{"formula": "In3Zn2Sn", "sg": "P4/mmm", "xc": "PET-MAD-S 1.6 (machine-learned potential)", "remark": "without LO-TO splitting", "highest optical phonon frequency at Γ [1/cm]": 130}
{"formula": "SnTiS2Se2", "sg": "Imm2", "xc": "DFT-PBEsol", "B_0 [GPa]": 36}
{"formula": "RuNaO3", "sg": "P2_1/m", "xc": "DFT-PBEsol", "frequency of the lowest Γ-point optical mode (negative values denote imaginary frequencies) [1/cm]": 80.39}
{"formula": "Sc2S3", "sg": "C2/m", "case": "-1.5% uniaxial strain along [010]", "xc": "DFT (LDA)", "average volume per atom [Å³ per atom]": 19.7}
{"formula": "ReCoGe", "sg": "P63/mmc", "xc": "hybrid DFT (HSE06)", "formation enthalpy [eV per atom]": 0.42}
{"formula": "Nb3Si2", "sg": "P4/mbm", "xc": "DFT-PBEsol", "lattice parameter along the a axis [angstrom]": 6.702, "unit cell dimension c [angstrom]": 3.476, "mass density [g cm⁻³]": 7.125, "mean NN distance [angstrom]": 2.529}
{"formula": "Bi2CdTe2Se2", "sg": "C2", "case": "on the lattice of CdIn2Te2Se2", "xc": "HSE12", "calculated E_gap [eV]": 0.90}
{"formula": "zincblende SiC", "case": "+1% biaxial strain in the (110) plane", "xc": "GFN1-xTB (tight binding)", "average volume per atom [Å³ per atom]": 11.4, "lab value": "unstrained SiC (F-43m): volume 10.35 Å³/atom (diffraction)"}
{"formula": "In5PAs3Sb", "sg": "Imm2", "xc": "GFN1-xTB (tight binding)", "remark": "without LO-TO splitting", "highest optical phonon frequency at Γ [1/cm]": 324}
{"formula": "ZnSc2Nb3", "sg": "P4/mmm", "xc": "DFT (r2SCAN)", "DOS within ~0.2 eV of E_F [states/eV per atom]": 0.958}
{"formula": "RhScLiAs", "sg": "F-43m", "xc": "DFT-PBEsol", "remark": "doubtful", "average electronic part of the relative permittivity": 20.07, "directionally averaged long-wavelength refractive index": 4.480}
{"formula": "TaSc2LiO6", "sg": "R3", "xc": "r²SCAN+D3(BJ)", "remark": "doubtful", "directionally averaged hole effective mass (harmonic mean) [mₑ]": 2.994}
{"formula": "AgAuY", "sg": "Cmcm", "xc": "DFT-PBEsol", "frequency of the lowest Γ-point optical mode (negative values denote imaginary frequencies) [1/cm]": 63.59, "dimensionless electron–phonon coupling λ_el-ph": 0.358, "electronic mean free path ℓ at 300 K [nm]": 8.170}
{"formula": "AlZn2Ca", "sg": "R-3m", "case": "on the lattice of CaCu2Al", "xc": "WC", "calculated E_gap [eV]": 0.00}
{"formula": "RbLiZrF6", "sg": "P312", "xc": "SCAN+rVV10", "remark": "doubtful", "directionally averaged hole effective mass (harmonic mean) [mₑ]": 5.439}
{"formula": "A15 AuZr3", "xc": "DFT (r2SCAN)", "DOS within ~0.4 eV of E_F [states/eV per atom]": 0.945, "maximum zone-centre vibrational frequency of the computational cell [1/cm]": 233.7}